Simulation summary

[MACE-MPA-0 (machine-learned potential)] ferroelectric LiTaO3 (R3c): average volume per atom = 11 Å³ per atom; vs measured: volume = 10.57 Å³/atom (293 K, diffraction)
[r2SCAN meta-GGA] PtCuTeS (I-4m2): average volume per atom = 18 Å³ per atom
[rigid-ion Morse (force field)] LiFeO2 (R-3m): average volume per atom = 9 Å³ per atom
[PET-OMAD-S (machine-learned potential)] Sn3Ge6Se4S2Te3 (Cm): average volume per atom = 24 Å³ per atom
[r²SCAN+D3(BJ)] rock salt BaO (Fm-3m): average volume per atom = 21 Å³ per atom
[DFT (PBEsol)] V2Fe2BiSb (P-4m2): average volume per atom = 16 Å³ per atom
[PET-MAD-S 1.6 (machine-learned potential)] In2SeS (Pmn2_1): average volume per atom = 26 Å³ per atom
[PET-OMAD-S (machine-learned potential)] HfO2 (P42/nmc): average volume per atom = 11 Å³ per atom; vs measured: HfO2 (P21/c): volume = 11.53 Å³/atom (diffraction)
[DFT (PBE)] NiFe (P4/nmm): average volume per atom = 11 Å³ per atom; vs measured: NiFe (P4/mmm): volume = 11.49 Å³/atom (diffraction)
[DFT (PBEsol)] hexagonal MoSi2: average volume per atom = 13 Å³ per atom; vs measured: MoSi2 (I4/mmm): volume = 13.42 Å³/atom (diffraction)
[r2SCAN meta-GGA] Sn2S3Se (R-3m): average volume per atom = 25 Å³ per atom
[DFT (PBE)] Mg4Cd2P2I5Cl (I4/mmm): average volume per atom = 28 Å³ per atom
[WC] MgZnCd2O4 (Pm): average volume per atom = 14 Å³ per atom
[DFT (PBEsol)] PtNi2Al3 (Cmmm): average volume per atom = 13 Å³ per atom
[DFT (PBE)] PbCdSeTe (R3m): average volume per atom = 29 Å³ per atom
[DFT (PBE)] CaGa2GeTe (P6_3mc): average volume per atom = 27 Å³ per atom
[PET-OMat-S (machine-learned potential)] FeCoPtNi (Pmm2): average volume per atom = 12 Å³ per atom
[MACE-MPA-0 (machine-learned potential)] Mg2GeZnO4 (P2/m): average volume per atom = 11 Å³ per atom
[SevenNet-l3i5 (machine-learned potential)] MnP-type MoAs: average volume per atom = 16 Å³ per atom
[PET-OMat-S (machine-learned potential)] beta-HgS: average volume per atom = 27 Å³ per atom; vs measured: volume = 25.05 Å³/atom (diffraction)
[DFT (PBEsol)] Mn2VPO7 (Cm): average volume per atom = 12 Å³ per atom
[DFT (PBEsol)] Sn3SiC4 (P3m1): average volume per atom = 14 Å³ per atom
[MACE-MPA-0+D3(BJ) (machine-learned potential)] MgCdAlGa3O8 (R3m): average volume per atom = 11 Å³ per atom
[DFT (PBE)] LaY3Al4O12 (Im-3m): average volume per atom = 10 Å³ per atom